| compound | space group | observed | method | remark | top optical phonon [cm-1] |
|---|---|---|---|---|---|
| VTaTiN₃ | Imm2 | - | PET-OMat-S (machine-learned potential) | without LO-TO splitting | 608 |
| SnGe5Se2Te4 | Cm | - | PET-OMat-S (machine-learned potential) | without LO-TO splitting | 176 |
| ZnGeN₂ | R3m | ZnGeN2 (Pna21): highest zone-centre phonon 785.9 cm⁻¹ (single crystal, polarized micro-Raman) | DFT (PBE) | without LO-TO splitting | 723 |
| GaInN₂ | R3m | - | revPBE+D3(BJ) | without LO-TO splitting | 640 |
| NiTlCs₂F₆ | Fm-3m | - | PET-OMat-S (machine-learned potential) | without LO-TO splitting | 362 |
| ZrHf₃ | Pmm2 | - | DFT (PBEsol) | without LO-TO splitting | 166 |
| CdCl₂ | P-4m2 | - | PBE+D3(BJ) | without LO-TO splitting | 235 |
| In2Ga2SeTe3 | Pmm2 | - | MACE-MPA-0 (machine-learned potential) | without LO-TO splitting | 119 |